Within PW91, ordered Ta$_{0.5}$Nb$_{0.5}$C in P3m1, No. 156 is found to have a calculated band-gap energy of 0.00 eV.
In experiments on ScLaO3 (Pnma), the band gap is 6.0 eV (onset of optical conductivity). ScLaO$_3$ in R$\bar{3}$c, No. 167 was studied in HSE06, where its calculated band-gap energy equals 5.78 eV.